Calculated properties

In2Ga3YN6 (P3m1), +1.5% biaxial strain in the (0001) plane, other dimensions held / HSE06@PBE / calculated band gap 1.48 eV
Sr2TiSnO6 (Amm2) / r²SCAN (remark: doubtful: it includes the strain energy of another functional's geometry) / formation energy -2.99 eV per atom
trigonal SnSSe (P-3m1, no. 164), -2.4% biaxial strain in (0001), no Poisson relaxation / PBE0@PBE / calculated smallest direct gap 2.491 eV
hexagonal CrFeB4 (P-6m2, no. 187), uniaxial [1-100] strain of +2%, laterally clamped / PW91 / density of states within about 0.2 eV of the Fermi level 0.486 states/eV per atom
tetragonal Y2Se2Te (I-4m2, no. 119), pressure: 6 GPa / GW (G0W0@PBE) (remark: doubtful: the step to a band edge, which was taken from another method's bands, may not hold here) / calculated smallest direct gap 1.057 eV
rhombohedral Li16Sb2N8O (R-3, no. 148) / GGA-PBEsol / hole mass (harmonic mean over directions) 0.805 m_e
tetragonal Co2NiSi6 (I4/mmm, no. 139) / PET-OMat-S (machine-learned potential) (remark: without LO-TO splitting) / highest zone-center phonon 385 cm⁻¹
monoclinic ordered Hf0.75Zr0.25N (C2/m, no. 12), +3% uniaxial deformation along [010] / PET-OMat-S (machine-learned potential) / volume 11.9 Å³ per atom
tetragonal Cs2NiO2 (I4/mmm, no. 139), (001) plane strained biaxially by -1.6% / GGA-PBEsol / largest spin moment on one atom 1.180 μB / energy relative to the unstrained cell 1.954 meV/atom / mean in-plane stress, positive in tension -0.690 GPa
tetragonal Li4PbSe2I2 (P4/mmm, no. 123), uniaxial [100] strain of +3.6%, laterally clamped / GGA-PBE (remark: without LO-TO splitting) / highest zone-center phonon 397 cm⁻¹
SnGeSe4, sheet, +2.4% biaxial strain in its plane / GGA-PBEsol / lowest optical phonon at the zone centre (negative if imaginary) 64.27 cm⁻¹
hexagonal CaZrPd6Si4 (P6/mmm, no. 191) / MACE-MPA-0 (machine-learned potential) / lowest optical phonon at the zone centre (negative if imaginary) -74.47 cm⁻¹
hexagonal Ru6MoSi6 (P6/mmm, no. 191) / r²SCAN / volume 14.0 Å³ per atom
orthorhombic Zr2TiSiO8 (Cmm2, no. 35) / GGA-PBE / lattice constant a 6.562 Å / lattice constant b 6.627 Å / lattice constant c 6.148 Å / density 4.800 g/cm³ / mean distance to the nearest neighbour 1.911 Å
trigonal GeBiSb3Te7 (P3m1, no. 156), (0001) plane strained biaxially by +1% / PBE0@PBE (remark: doubtful: the step to a band edge, which was taken from another method's bands, may not hold here) / calculated smallest direct gap 0.736 eV
Y6ScInN8 (P2/m) / PET-MAD-S 1.6 (machine-learned potential) / lowest optical phonon at the zone centre (negative if imaginary) 91.45 cm⁻¹
hexagonal Nb5N6 (P6_3/mcm, no. 193), (11-20) plane strained biaxially by +1% / GGA-PBEsol / energy relative to the unstrained cell 3.745 meV/atom / mean in-plane stress, positive in tension 5.667 GPa
RuFe4B2Si (I4/mcm) / GGA-PBE / magnetic moment 0.93 μB per atom
In3P2As (P3m1) / GFN1-xTB (tight binding) / bulk modulus 62 GPa
monoclinic HfZrSi3 (Cc, no. 9) / GGA-PBE / volume 16.5 Å³ per atom
hexagonal ScN (P6_3mc, no. 186), same cell size and shape as InN / GGA-PBEsol / calculated band gap 2.75 eV; vs measured: unstrained ScN (Fm-3m): band gap = 0.9 eV
GeSn2N4 (P21/m), +5.4% shear strain between [100] and [010] / MACE-MPA-0 (machine-learned potential) (remark: without LO-TO splitting) / highest zone-center phonon 745 cm⁻¹
trigonal Li2Cr6AgO12 (P-3, no. 147) / PBE+U / magnetic moment 0.71 μB per atom
rock-salt VN / GGA-PBE / bulk modulus 316 GPa; vs measured: VN (Fm-3m): bulk modulus = 268 GPa (single crystal, film, Voigt-Reuss-Hill average of measured single-crystal elastic constants)
cubic SrTiO3 (Pm-3m, no. 221), +1.2% uniaxial deformation along [111] / PET-OMat-S (machine-learned potential) / energy relative to the unstrained cell 1.482 meV/atom / uniaxial stress, positive in tension 3.169 GPa
t-HfO2, (110) plane strained biaxially by -1.5% / GGA-PBE (remark: without LO-TO splitting) / highest zone-center phonon 671 cm⁻¹; vs measured: unstrained HfO2 (P21/c): highest zone-centre phonon = 773 cm⁻¹ (Raman scattering)
In2NCl, sheet / PW91 / hole mass (harmonic mean over directions) 0.197 m_e
tetragonal Sr2AsF (P4/mmm, no. 123), -3% biaxial strain in (001), no Poisson relaxation / SevenNet-l3i5 (machine-learned potential) (remark: without LO-TO splitting) / highest zone-center phonon 265 cm⁻¹
rhombohedral LaGaSc2O6 (R3, no. 146) / r2SCAN0 / calculated smallest direct gap 7.341 eV
orthorhombic Na4CoAl2O6 (Pnnm, no. 58) / PBE+U / volume 15.2 Å³ per atom
MnFeTe2 (P-3m1), +0.5% uniaxial strain along [0001] / GGA-PBE / mean Fermi velocity 3.591 10⁵ m/s / largest spin moment on one atom 3.542 μB
hexagonal ZrC (P6_3mc, no. 186) / PET-MAD-S 1.6 (machine-learned potential) / volume 16.4 Å³ per atom; vs measured: ZrC (Fm-3m): volume = 12.98 Å³/atom (298 K, diffraction)